HSE06 hybrid DFT gives LiCuS in P-43m a calculated VBM–CBM gap of 2.5 eV. Experiment gives LiCuS (phase not stated) an optical gap of 2.5 eV (forbidden direct transition assumed, sputtered film, optical transmission and reflection).
HSE06 hybrid DFT predicts that TlCdO$_{2}$Cl in P2$_{1}$/m has a mean atomic volume of 21 Å³/atom.
DFT (PBE) gives Ba$_{2}$Be$_{2}$Al$_{2}$O$_{7}$ in R-3m a D$_{calc}$ of 3.60 g/cc, a signed distance to the hull of all other phases (positive above) of 48 meV/atom and an atomization energy per atom of 5.90 eV per atom.
r2SCAN meta-GGA predicts that ThVN$_{3}$ in R3c has an enthalpy of formation of -1.5 eV per atom.
r2SCAN meta-GGA predicts that Rh$_{3}$Ga in Pm-3m has a shear modulus of 62 GPa and an E of 172 GPa.
r2SCAN meta-GGA gives KLaPdO$_{3}$ in C2/m an enthalpy of formation of -2.2 eV per atom.
r²SCAN+D4 gives HgTe in P63/mmc a D$_{calc}$ of 9.68 g/cc, a signed distance to the hull of all other phases (positive above) of 154 meV/atom and a density of states at the Fermi energy of 0.41 per eV per atom. When HgTe (F-43m) is measured, the density is 8.17 g/cm³.
r²SCAN+rVV10 predicts that MnS$_{2}$ in Pnnm has a mean atomic volume of 18 Å³/atom. Experimentally, MnS2 (Pa-3) has a volume of 18.76 Å³/atom (diffraction).
r²SCAN+rVV10 predicts that Ba$_{2}$SeI$_{2}$ in R-3m has a total magnetic moment per atom of 0.0 μB/atom.
DFT (PBE) predicts that Ag$_{2}$Te in Cmcm has a D$_{calc}$ of 6.74 g/cc, a signed distance to the hull of all other phases (positive above) of 27 meV/atom and an atomization energy per atom of 2.52 eV per atom. As measured, Ag2Te (P21/c) has a cohesive energy of 2.82 eV per atom (heats of formation). As measured, Ag2Te (hessite, P21/c) has a density of 8.4 g/cm³ (calculated from X-ray cell).
r²SCAN+U+rVV10 gives FeF$_{2}$ in C2/m an enthalpy of formation of -2.5 eV per atom. Experiment gives FeF2 (P42/mnm) a formation enthalpy of -2.37 eV/atom.
r²SCAN+rVV10 predicts that Cs$_{4}$Tc$_{2}$TeCl$_{10}$ in I4/mmm has a D$_{calc}$ of 3.66 g/cc and an atomization energy per atom of 3.50 eV per atom.
r2SCAN meta-GGA gives Eu$_{2}$BiAs in R-3m an enthalpy of formation of -1.1 eV per atom.
r²SCAN+U+rVV10 predicts that TlCrF$_{3}$ in P3$_{1}$21 has an enthalpy of formation of -2.4 eV per atom.
r2SCAN meta-GGA gives Th$_{3}$Ni$_{2}$RhAl$_{3}$ in P-62m (no spin) an enthalpy of formation of -0.7 eV per atom.
G₀W₀@r²SCAN, before the exciton gives Ba$_{2}$HfSnO$_{6}$ in P4/mmm a calculated E$_{g}$ (G0W0, no excitonic correction) of 5.62 eV.
r²SCAN+rVV10 predicts that NiAs-type CrSe in P6$_{3}$/mmc has a max. atomic moment of 3.69 Bohr magnetons, a volume magnetization μ$_{0M}$ of 1.23 T and a Fermi-level spin polarization magnitude of 100 %. Measurements on it find an ordered moment of 2.9 μB (powder, for Cr, in the basal plane, neutron diffraction).
DFT (PBE) predicts that InTaO$_{4}$ in Cmcm has an enthalpy of formation of -2.2 eV per atom.
DFT (PBE) gives Sr$_{2}$Ge in P4$_{2}$/mnm a mean atomic volume of 44 Å³/atom. Measurements on Sr2Ge (Pnma) find a volume of 33.67 Å³/atom (diffraction).
r2SCAN meta-GGA predicts that Cs2LiAgF6 in P-3m1 has a mean atomic volume of 18 Å³/atom.
r2SCAN meta-GGA gives AlSiCN in P3m1 a D$_{calc}$ of 3.24 g/cc, a signed distance to the hull of all other phases (positive above) of 30 meV/atom and an atomization energy per atom of 6.10 eV per atom.
r2SCAN meta-GGA gives ScRh$_{3}$C in Pm-3m a bulk modulus of 232 GPa.
r²SCAN+rVV10 gives K$_{3}$TiS$_{4}$ in P-42$_{1}$c an enthalpy of formation of -1.3 eV per atom.
r²SCAN+rVV10 gives BiCuOSe in P4/nmm a shear modulus of 37 GPa and an E of 97 GPa. Measurements on it find a Young's modulus of 76.5 GPa (tetragonal, ZrSiCuAs type).
r2SCAN meta-GGA gives Ti2H3 in Pn-3m an enthalpy of formation of -0.5 eV per atom. When TiH1.5 (alloy, Fm-3m) is measured, the formation enthalpy is -98.39 kJ/mol (reaction calorimetry with H2 gas at 323 K).
HSE06 hybrid DFT gives Ba3IrSi3N3 in P63/m a calculated VBM–CBM gap of 0.7 eV.
r²SCANh gives Bi$_{2}$HfO$_{4}$Br$_{2}$ in I4/mmm a calculated direct band gap of 3.88 eV, a D$_{calc}$ of 8.41 g/cc and a signed distance to the hull of all other phases (positive above) of 77 meV/atom.
r2SCAN meta-GGA predicts that SmCrC$_{2}$ in Amm2 has a D$_{calc}$ of 6.94 g/cc and a density of states at the Fermi energy of 0.477 per eV per atom.
r2SCAN meta-GGA gives CsCdPO4 in P-3 a D$_{calc}$ of 4.41 g/cc and an atomization energy per atom of 4.54 eV per atom.
DFT (PBEsol) predicts that SnIrS in P2$_{1}$/c has a strongest IR peak position of 172 1/cm, an integrated molar absorption coefficient of the strongest IR line of 233 km/mol per formula unit, a ΣI_IR/V (all modes) of 17.79 km/mol per Å³, a ratio of strongest-line to total infrared intensity (I$_{max}$/I$_{tot}$) of 24 % and a maximum zone-center phonon frequency without the nonanalytic correction of 428 1/cm.
r²SCAN+rVV10 predicts that RbInSe2 in I-4m2 has a mean atomic volume of 30 Å³/atom. Experiment gives RbInSe2 (C2/c) a volume of 32.77 Å³/atom (diffraction).
r2SCAN meta-GGA predicts that LaFeNiAs$_{2}$ in I-4m2 has a total magnetic moment per atom of 0.0 μB/atom.